First-principles data

## RbLi₂F₃ (#71)
DFT (PBEsol) results
calculated smallest direct gap: 7.280 eV

## CsBaAs (#129)
DFT (PBEsol) results
remark: doubtful
hole effective mass (harmonic mean over directions): 1.107 m_e

## RuIn₃ (#136), -1% equibiaxial strain in (110)
HSE06 hybrid DFT results
calculated Eg: 0.50 eV

## Mg₆Ir₂Au (#164)
HSE06 hybrid DFT results
average volume per atom: 16.9 Å³/atom

## Ca₄NBiTe (#63)
r2SCAN+rVV10 results
effective mass of electrons: 0.30 m_e

## Zn₃Hg₃SeTe₅ (#25)
PET-OMat-S+D3(BJ) (machine-learned potential) results
Hill shear modulus: 16.31 GPa
Young's modulus (Voigt–Reuss–Hill average): 43.67 GPa
Poisson's ratio (Voigt–Reuss–Hill average): 0.338
longitudinal sound velocity vl (polycrystalline): 3.120 km/s
polycrystalline transverse sound velocity: 1.542 km/s
Debye temperature (elastic): 164.8 K

## InGaPAs (P3m1)
DFT (PBEsol) results
Hill shear modulus: 35.90 GPa
Young's modulus (Voigt–Reuss–Hill average): 91.38 GPa
elastic constant C11: 118.0 GPa
elastic constant C12: 45.85 GPa
elastic constant C13: 33.03 GPa

## Cs₂CdH₄ (#139)
r2SCAN meta-GGA results
remark: doubtful
hole effective mass (harmonic mean over directions): 1.838 m_e

## ordered ZnSe₀.₅Te₀.₅ (#156), at 0.5 gigapascals
RS-DDH results
calculated smallest direct gap: 1.484 eV
lab value: ZnSe0.5Te0.5 (alloy, F-43m) at ambient pressure: band gap = 2.12 eV

## Ag₂HgSnS₂Te₂ (#42)
r2SCAN meta-GGA results
length of lattice vector a: 8.495 angstrom
lattice parameter b: 8.901 angstrom
unit-cell edge length c: 12.34 angstrom
D_calc: 6.084 g/cc
mean nearest-neighbour distance: 2.583 angstrom

## ZrPbPtS₆ (#156)
r2SCAN+rVV10 results
average volume per atom: 21.8 Å³/atom

## MgPd₃Ag₂ (#164)
r2SCAN meta-GGA results
remark: without LO-TO splitting
top zone-centre optical mode: 243 1/cm

## YTiCu2 (P4/mmm), on the lattice of YTiRu2
DFT-LDA results
density of states within about 0.2 eV of the Fermi energy: 1.384 states/eV per atom
average electron speed at the Fermi level: 2.118 10⁵ m/s
maximum site-projected spin moment: 0.000 μ_B

## cubic cesium sodium iron chloride
HSE06 hybrid DFT results
calculated Eg: 3.11 eV
lab value: band gap = 2.48 eV (cubic ordered double perovskite, single crystal, 90 K, optical absorption)

## Sn₃N₄ (tin nitride) (#166)
BEEF-vdW results
remark: without LO-TO splitting
top zone-centre optical mode: 595 1/cm

## Ru₃Al₂Sn (#164)
MACE-MPA-0 (machine-learned potential) results
remark: without LO-TO splitting
top zone-centre optical mode: 272 1/cm